Simulation summary

- Li2BAsO4 [P21]: r2SCAN magnetic moment 0.00 μB/atom
- Bi5HfSr3 [P63/mcm]: r2SCAN+rVV10 magnetic moment 0.00 μB/atom
- NaCuAs [P4/nmm]: r2SCAN magnetic moment 0.00 μB/atom
- CrB-type GeY [Cmcm]: r2SCAN magnetic moment 0.00 μB/atom
- Ru4ThY [F-43m]: r2SCAN magnetic moment 0.00 μB/atom
- NaCrTe2 [P-3m1]: r2SCAN (remark: the magnetic order is undecided) magnetic moment 0.00 μB/atom [experiment: saturation moment per atom 0.65 μB (single crystal, in a saturating field, 2 K, SQUID magnetometry)]
- GaNiSi2 [P3m1]: r2SCAN+rVV10 magnetic moment 0.00 μB/atom
- LiTl [Pm-3m]: r2SCAN magnetic moment 0.00 μB/atom
- sinoite (disilicon dinitride oxide): r2SCAN+D4 magnetic moment 0.00 μB/atom
- monoclinic argentic oxide: r2SCAN magnetic moment 0.00 μB/atom
- Heusler Cu2InLu: r2SCAN magnetic moment 0.00 μB/atom
- Br3ClS [Pc]: rev-vdW-DF2 magnetic moment 0.00 μB/atom